First-principles data

crystal & space group & case & theory & remark & result & expt. \\
\hline
Na2 O2 Pb1 & P2$_1$2$_1$2$_1$ & - & HSE06@PBE & - & theoretical min. direct gap 3.348 eV & - \\
Ti8C5 & R-3m & -2.25% biaxial strain in the (0001) plane, other dimensions held & MACE-MPA-0 (machine-learned potential) & - & elastic strain energy 19.28 meV/atom; direction-averaged in-plane stress σ$_{ip}$ (positive for tension) -11.65 GPa & - \\
Hf1 Pt1 S4 & - & sheet & HSE06@PBE & - & IP 6.58 eV & - \\
NaCl-type HfC & - & +1% biaxial strain parallel to (001), zero out-of-plane strain & SevenNet-0 (machine-learned potential) & without LO-TO splitting & highest-frequency Γ mode without LO–TO splitting 350 cm-1 & - \\
C3 Ge1 O8 & C2 & +3% [100] uniaxial strain & GGA-PBEsol & - & conduction-band effective mass 0.87 m₀ & - \\
C3 Ge1 Si3 Sn1 & P3m1 & - & PET-OMat-S (machine-learned potential) & - & E$_{form}$ 0.37 eV atom⁻¹ & - \\
C2 V1 W1 & Pmm2 & - & optB88-vdW & - & electronic density of states near the Fermi level (within about 0.2 eV) 0.751 states/eV per atom; ⟨v$_F$⟩ 2.904 10⁵ m/s & - \\
Mo1 N2 Ti1 & P3m1 & - & GGA-PBE & - & V/N 9.9 Å³ per atom & - \\
Ti2MoFe & P2/m & +2% uniaxial strain along [001] & EAM (force field) & - & elastic strain energy 2.473 meV/atom; uniaxial stress σ (positive in tension) 2.483 GPa & - \\
W3MoS2Se6 & P3m1 & +1.6% biaxial strain in the (0001) plane & DFT-LDA & - & V/N 19.3 Å³ per atom & - \\
Ag5InSnSb & Pmm2 & +1.5% biaxial strain in the (001) plane & DFT-LDA & - & V/N 19.0 Å³ per atom & - \\
LaTeCl & P4/nmm & -2.4% uniaxial strain along [110] & PBE0 & - & theoretical E$_g$ 1.72 eV & - \\
Al8 Co4 Hf1 & I4/mmm & under biaxial strain of +1.5% in the (110) plane & GGA-PBEsol & - & V/N 13.7 Å³ per atom & - \\
Cl6 Lu1 Y1 & - & sheet, in-plane strain: +3%, biaxial & PET-OMat-S (machine-learned potential) & - & softest optical mode frequency at q = 0 (negative if unstable) 51.92 cm-1 & - \\
Cd1 O2 Zn1 & P3m1 & under biaxial strain of +0.75% in the (0001) plane & DFT-LDA & - & softest optical mode frequency at q = 0 (negative if unstable) 47.97 cm-1 & - \\
body-centered tetragonal Li$_3$BN$_2$ & - & - & PET-OMat-S+D3(BJ) (machine-learned potential) & - & V/N 8.9 Å³ per atom & Li3BN2 (P42/mnm): volume 9.45 Å³/atom (diffraction) \\